Computed values

Within PBEsol, ScCu2InO4 (P-3m1) ((0001) biaxial strain, ε = -1.5%) is found to have a theoretical smallest valence-to-conduction band gap at the same k-point of 1.201 eV.
Ge2SiN4 (Imma) was studied in PBE0@PBE, where its theoretical smallest valence-to-conduction band gap at the same k-point equals 4.336 eV.
Within r2SCAN, Rb2PdCl4 (P4/mmm) is found to have a theoretical smallest valence-to-conduction band gap at the same k-point of 1.839 eV.
Cs2SeBr3I3 (R3m) was studied in HSE06@PBE, where its theoretical smallest valence-to-conduction band gap at the same k-point equals 2.115 eV.
Within HSE06, a two-dimensional crystal of Y2Se2Te is found to have a theoretical smallest valence-to-conduction band gap at the same k-point of 2.227 eV.
fluorite TiO2 (Fm-3m) was studied in PBEsol, where its theoretical smallest valence-to-conduction band gap at the same k-point equals 1.815 eV. In experiments on TiO2 (anatase, I41/amd), the smallest direct gap is 3.98 eV (experiment quoted from earlier work).
Within HSE06@PBE, NaAgCl2 (P-3m1) (-0.75% biaxial strain in the (0001) plane) is found to have a theoretical smallest valence-to-conduction band gap at the same k-point of 3.101 eV.
Cs2ClBr (P4/mmm) was studied in HSE06+D3(BJ), where its theoretical smallest valence-to-conduction band gap at the same k-point equals 5.641 eV.
Within HSE06, ZrTiS4 (P-3m1) ((0001) biaxial strain, ε = +2%) (remark: doubtful: the step to a band edge, which was taken from another method's bands, may not hold here) is found to have a theoretical smallest valence-to-conduction band gap at the same k-point of 0.971 eV.
Within GW (G0W0@PBE), zinc-blende ZnO (biaxially strained by +2% in the (111) plane, cell otherwise fixed) is found to have a theoretical smallest valence-to-conduction band gap at the same k-point of 1.506 eV. Experimentally, unstrained ZnO (zinc blende, F-43m) has a band gap of 3.27 eV.
Within PBEsol, Rb2GeSe3 (C2/m) (-1.6% [001] uniaxial strain) is found to have a theoretical smallest valence-to-conduction band gap at the same k-point of 1.542 eV.
Within LDA (VWN), InAlO3 (R32) ((10-10) biaxial strain, ε = +2%) is found to have a theoretical smallest valence-to-conduction band gap at the same k-point of 2.587 eV.
cubic SrHfO3 (Pm-3m) was studied in HSE06@PBE, where its theoretical smallest valence-to-conduction band gap at the same k-point equals 5.865 eV. When SrHfO3 (Pnma) is measured, the band gap is 6.1 eV (film, spectroscopic ellipsometry).
Within PBEsol, Ca2ZnO3 (Immm) (biaxially strained by +3.6% in the (001) plane, cell otherwise fixed) is found to have a theoretical smallest valence-to-conduction band gap at the same k-point of 2.402 eV.
Within PBEsol, MgSnP2 (I-42d) is found to have a theoretical smallest valence-to-conduction band gap at the same k-point of 1.253 eV.
Within GW (G0W0@PBE), 3C-SiC is found to have a theoretical smallest valence-to-conduction band gap at the same k-point of 5.611 eV. Measurements on it find a smallest direct gap of 6.0 eV (cubic, 300 K).
Within PBE0@PBE, ZrO2 (P42/nmc) (-1.6% biaxial strain in the (001) plane) is found to have a theoretical smallest valence-to-conduction band gap at the same k-point of 7.017 eV. Experimentally, ZrO2 (tetragonal, P42/nmc) has a smallest direct gap of 5.87 eV (film, nanostructure, 5 nm layers in Al2O3 nanolaminate, Al2O3 absorption subtracted, optical transmission and reflection).
Within HSE03, MgGa2SiO6 (P-6m2) is found to have a theoretical smallest valence-to-conduction band gap at the same k-point of 1.774 eV.
Within GW (G0W0@PBE), CsCl-type CsBr (Pm-3m) is found to have a theoretical smallest valence-to-conduction band gap at the same k-point of 6.497 eV. When it is measured, the band gap is 7.3 eV (CsCl type, mostly low-temperature values).
Within HSEsol, Sr2TiSnO6 (P4/mmm) is found to have a theoretical smallest valence-to-conduction band gap at the same k-point of 4.561 eV.
Within PBEsol, MgZnSn2O6 (R3) is found to have a theoretical smallest valence-to-conduction band gap at the same k-point of 1.882 eV.
Within PBEsol, MoCr2Si6 (C222) (biaxially strained by +1% in the (010) plane, cell otherwise fixed) is found to have a theoretical smallest valence-to-conduction band gap at the same k-point of 0.415 eV.
Within r2SCAN+D3(BJ), Janus SnSSe (P3m1) is found to have a theoretical smallest valence-to-conduction band gap at the same k-point of 1.636 eV.
ZrPtS4 (C2/m) (-1.6% [001] uniaxial strain) was studied in optB88-vdW, where its theoretical smallest valence-to-conduction band gap at the same k-point equals 0.652 eV.